1. C16H8F2N2Te2 (P2_1/c): r2SCAN+D3(BJ) volume 12.3 Å³ per atom
2. Cl2Rb (I4/mmm), (110) biaxial strain, ε∥ = +3%, ε⊥ = 0: r2SCAN+D3(BJ) calculated band gap 2.77 eV
3. NiCo6Ge (P-6m2), +1.5% biaxial strain in the (0001) plane: PBEsol+DMFT largest lasting moment of a d shell in the paramagnet 0.712 μB, largest instantaneous moment of a d shell 1.575 μB, mass enhancement of the quasiparticles 2.128
4. Au4FeMnPd3 (P-1), P-1-type order, 67% pairs of dissimilar atoms: PET-OMat-S (machine-learned potential) volume 16.1 Å³ per atom
5. C5Ta4 (I4/m), keeping the Ta4N5 lattice: r2SCAN density of states within about 0.2 eV of the Fermi level 0.337 states/eV per atom
6. CoGe2NiSi2 (R3m), at 2.5 GPa: MACE-MPA-0 (machine-learned potential) volume 14.1 Å³ per atom
7. Ge2In2O7 (Fd-3m): HSE06 volume 10.5 Å³ per atom [experiment: Ge2In2O7 (C2/m): volume 12.73 Å³/atom (300 K, diffraction)]
8. GeMn2 (P6_3/mmc), ↑↓↑↓ spin stacking of (11-20) planes: LDA net moment 0.00 μB per atom
9. C10H4Cl5NO2S (P-1), -2% strain applied along the [001] axis: HSE06+D3(BJ) volume 15.2 Å³ per atom [experiment: unstrained C10H4Cl5NO2S (P-1): volume 15.86 Å³/atom (294 K, diffraction)]
10. AlGa2NiPd2Ti3 (Amm2): r2SCAN volume 14.9 Å³ per atom
11. AgHg2Mg4Rh (R-3m): SCAN+rVV10 density of states within about 0.2 eV of the Fermi level 0.314 states/eV per atom
12. CoPdSi2Zr (F222): PBEsol energy of formation -0.84 eV per atom
13. Hf2VS2Se4 (P-3m1), +1.6% uniaxial strain along [0001]: r2SCAN+rVV10 volume 23.1 Å³ per atom
14. 3R-MoSe2 (R3m), uniaxial [0001] strain of +2%, laterally clamped: r2SCAN+D3(BJ) calculated smallest direct gap 1.567 eV [experiment: unstrained MoSe2 (P63/mmc): smallest direct gap 1.57 eV (300 K, A exciton transition energy, exciton binding not added)]
15. cubic BaO3Ti (Pm-3m): r2SCAN bulk modulus 181 GPa [experiment: bulk modulus 200 GPa (cubic perovskite)]
16. TiRhAgAl (I-4m2), on the lattice of TiCoAgAl: HSE06 density of states within about 0.2 eV of the Fermi level 0.633 states/eV per atom, mean Fermi velocity 3.369 10⁵ m/s